Simulation summary

Formula, Space group, Method, Remark, Result, measured
T′-CuNd₂O₄, I4/mmm, PBE, -, cell length a 3.975 Å; cell length c 12.352 Å, "a = 3.949, c = 12.187 Å (293 K, diffraction)"
zinc-blende BP, F-43m, vdW-DF-cx, -, cell length a 4.539 Å, "a = 4.538 Å (zincblende, 298 K)"
AlB2-type UB₂, -, PBEsol, -, cell length a 3.054 Å; cell length c 3.986 Å, "a = 3.136, c = 3.988 Å (AlB2 type)"
L12 Rh₃Zr, Pm-3m, r2SCANh, -, cell length a 3.916 Å, a = 3.926 Å (Cu3Au type)
orthorhombic VAgCs₂S₄, Fddd, vdW-DF2, -, cell length a 6.083 Å; unit-cell parameter b 14.328 Å; cell length c 24.752 Å, "a = 5.846, b = 13.943, c = 24.241 Å (diffraction, on the paper's own axes)"
cubic In₃Gd, Pm-3m, HSEsol, -, cell length a 4.588 Å, "a = 4.606 Å (powder, 297 K, X-ray diffraction)"
CsSc(SeO3)2, Pnma, RPBE, it relaxed far from the starting structure, cell length a 18.509 Å; unit-cell parameter b 5.739 Å; cell length c 7.494 Å, "a = 17.48, b = 5.604, c = 6.992 Å (298 K, diffraction, on the paper's own axes)"
Ca2MgSi2O7, P-421m, BEEF-vdW, -, cell length a 7.919 Å; cell length c 5.072 Å, "a = 7.839, c = 5.008 Å (348 K, diffraction)"
USi2, I41/amd, r²SCAN, -, cell length a 3.969 Å; cell length c 14.112 Å, a = 3.98 Å (X-ray diffraction)
layered perovskite Nb₂Sr₂O₇, Cmc2₁, r2SCAN0, -, cell length a 3.937 Å; unit-cell parameter b 26.804 Å; cell length c 5.698 Å, "a = 3.933, b = 26.726, c = 5.683 Å (on the paper's own axes)"
CrC6O6, Pnma, vdW-DF3-opt2, -, cell length a 11.405 Å; unit-cell parameter b 10.831 Å; cell length c 6.150 Å, "a = 11.769, b = 11.092, c = 6.332 Å (diffraction, on the paper's own axes)"
CsOs2O6, Fd-3m, HSE06, -, cell length a 10.144 Å, a = 10.149 Å (β-pyrochlore)